{"formula": "ZnGeAsP", "sg": "Cc", "case": "Mn on Zn's site, in the growth that favours it most", "xc": "r2SCAN with HSE06 band edges", "remark": "further charges may be stable", "formation energy (EF = Eg/2) [eV]": 0.43}
{"formula": "RuOsP4", "sg": "P2/m", "case": "189Os Mössbauer parameters", "xc": "r²SCAN", "Os Mössbauer isomer shift with respect to the ¹⁸⁹Ir source [mm/s]": 0.13, "quadrupole coupling eQV_zz at the Os site [mm/s]": 29.18, "electric field gradient Vzz at Os [×10²¹ V/m²]": 41.0, "EFG asymmetry parameter η at the Os site": 0.70}
{"formula": "Cd2B2O5", "sg": "P-1", "case": "Mn on Cd's site, site 2i at 0.25 0.78 0.63, in the growth that favours it most", "xc": "r2SCAN with HSE06 band edges", "formation energy (EF = Eg/2) [eV]": -0.06}
{"formula": "Y2Co(SO4)2(TeO3)2", "sg": "P-1", "case": "T = 300 K", "xc": "r2SCAN+U", "κL,a [W m-1 K-1]": 2.7, "lattice thermal conductivity along the b axis [W m-1 K-1]": 1.9, "κ_lat (c axis) [W m-1 K-1]": 1.9}
{"formula": "Ca3IrAl3Si2", "sg": "P-62m", "xc": "r²SCAN", "magnitude of CQ(Ir) [MHz]": 328, "highest Ir NQR frequency [MHz]": 164}
{"formula": "Au(111) on C(0001) (graphite structure)", "xc": "r2SCAN+rVV10", "remark": "this method failed its lab check", "work of separation [J/m^2]": 0.52, "work of adhesion (limited to the metal's work of cohesion) [J/m^2]": 0.52, "experimental value": "Au on C (diamond): work of adhesion 0.12 J/m² (liquid metal, contact angle)"}
{"formula": "BaCr2As2", "sg": "I4/mmm", "xc": "r²SCAN", "remark": "With all its spins parallel, the crystal lies 134 meV per spin above this order in r2SCAN, which is far more than in the model. So its spins don't follow the model, and none of these values can be relied on", "antiferromagnetic transition temperature [K]": 591, "magnetic transition temperature (MFA) [K]": 921, "asymptotic Curie temperature [K]": 546, "spin-wave bandwidth [meV]": 364, "fastest spin-wave speed [km/s]": 28, "min. magnon speed [km/s]": 22, "experimental value": "Néel temperature 580 K (by neutron diffraction, on a powder)"}
{"formula": "ordered AlSb0.75As0.25", "sg": "P-43m", "case": "vacant As site (Va(As))", "xc": "DD-RSH-CAM", "transition level (3+/+) above Ev [eV]": 0.15, "transition level (3+/+) below Ec [eV]": 1.33}
{"formula": "Sc3FeGa5", "sg": "Amm2", "xc": "r2SCAN + SOC", "μ_orb of Fe (spins ∥ b) [Bohr magnetons]": 0.065, "μ_orb of Fe (spins ∥ c) [Bohr magnetons]": 0.066}
{"formula": "BaFeF6", "sg": "R-3m", "xc": "HSE06", "calculated minimum vertical gap between the valence and conduction bands [eV]": 1.22}
{"formula": "Fr3Rb2AuSb2", "sg": "R-3m", "xc": "r2SCAN+rVV10", "electric field gradient Vzz at Au [×10²¹ V/m²]": -51.1, "EFG asymmetry parameter η at the Au site": 0.00}
{"formula": "Rb2K3OsO6", "sg": "C2/m", "case": "189Os Mössbauer parameters", "xc": "r²SCAN", "quadrupole coupling eQV_zz at the Os site [mm/s]": 12.54, "electric field gradient Vzz at Os [×10²¹ V/m²]": 17.6, "EFG asymmetry parameter η at the Os site": 0.07}
{"formula": "wurtzite-derived Zn2PN3", "xc": "r²SCAN", "refractive index for light polarized along the a axis": 2.239, "refractive index for light polarized along the b axis": 2.237}
{"formula": "Bi2O2(SeO4)", "sg": "Ccce", "case": "substitutional vanadium impurity at the Bi site", "xc": "r2SCAN with HSE06 band edges", "transition level (2+/0) above Ev [eV]": 1.22, "transition level (2+/0) below Ec [eV]": 2.31, "transition level (0/2-) above Ev [eV]": 2.10, "transition level (0/2-) below Ec [eV]": 1.42}
{"formula": "Ba2Ca3Bi4", "sg": "P2_1/c", "xc": "r2SCAN + SOC", "remark": "The undoped crystal's own electrons and holes change the coefficient by 10 μV/K or more up to 10¹⁸ per cm³ at 300 K, up to 10¹⁹ at 600 K and up to 10²⁰ at 900 K, and the second set's often at heavier doping and lower temperature too. Those values hang on the gap, and on giving electrons and holes the same relaxation time. r2SCAN usually makes a gap too narrow. HSE06 gives these bands a gap of 0.31 eV", "intrinsic thermopower along the third most conductive direction at 300 K [uV/K]": -2}
{"formula": "t-LaVO4", "case": "neutral vacant O site (Va(O)), O-rich", "xc": "r²SCAN", "formation energy E_f [eV]": 5.69}